## ordered MgSe₀.₅S₀.₅ (No. 129), m/n superlattice, m = 4, n = 4
r2SCAN results
calculated band gap: 2.8 eV

## I6 In2 Rb1 Y1 (No. 146)
HSE06 results
calculated band gap: 3.2 eV

## LiAlSe2 (I-42d)
evGW0@r2SCAN results
calculated band gap: 4.8 eV
lab value: LiAlSe2 (Pna21): band gap = 3.6 eV (powder, optical band gap)

## Al1 As1 S3 Sc3 (No. 71)
HSE06 results
calculated band gap: 0.0 eV

## L12 TiCo3 (Pm-3m), -1.2% biaxial strain in the (111) plane
PBEsol results
calculated band gap: 0.0 eV

## RbAgSc2S4 (P-6m2)
WC results
calculated band gap: 1.6 eV

## Ag2 Ba1 In1 Mg1 (No. 119)
HSE06 results
calculated band gap: 0.0 eV

## Cu3In2AlO6 (C2/m)
r2SCAN results
calculated band gap: 1.1 eV

## Hf1 O6 Sn2 (No. 162), in the HfPt₂O₆ lattice
HSE06 results
calculated band gap: 5.3 eV

## W2MoS4Se2 (P-6m2)
PBEsol+DMFT results
calculated band gap: 1.0 eV

## Al2 Lu1 Y1 (No. 123)
r2SCAN results
calculated band gap: 0.0 eV

## Au2 Ga1 Zr1 (No. 225), in the ZrCu₂Ga lattice
HSE06 results
calculated band gap: 0.0 eV

## Mg2TeF2 (I4/mmm)
PBEsol results
calculated band gap: 0.0 eV

## Cu1 La1 S3 Sn1 (No. 11), (001) plane strained biaxially by +2%
WC results
calculated band gap: 1.2 eV

## C2 Sn1 V3 (No. 194)
optB86b-vdW results
calculated band gap: 0.0 eV

## C4 Cd1 Hg1 N4 S4 (No. 82), +3% uniaxial deformation along [100]
SCAN0 results
calculated band gap: 4.4 eV
lab value: unstrained C4 Cd1 Hg1 N4 S4 (I-4): band gap = 3.27 eV

## C1 N2 V6 (No. 149)
BEEF-vdW results
calculated band gap: 0.0 eV

## Cu2 Ni1 Zn3 (No. 123)
BEEF-vdW results
calculated band gap: 0.0 eV

## Hf3 Pd1 Ru2 (No. 123)
HSE06 results
calculated band gap: 0.0 eV

## Pb1 S2 Sn1 (No. 11)
HSE06 results
calculated band gap: 1.1 eV
lab value: Pb1 S2 Sn1 (Pnma): optical gap = 1.05 eV

## Bi1 Mn2 Se1 (No. 12)
r2SCAN results
calculated band gap: 0.0 eV

## Mg2Ni3Si (R-3m)
LDA (VWN)+SOC results
calculated band gap: 0.0 eV

## Al2 As5 B2 In1 (No. 44)
PBE0 results
calculated band gap: 1.4 eV

## Ag1 Hg1 O4 P1 (No. 7)
DD-RSH-CAM results
calculated band gap: 4.4 eV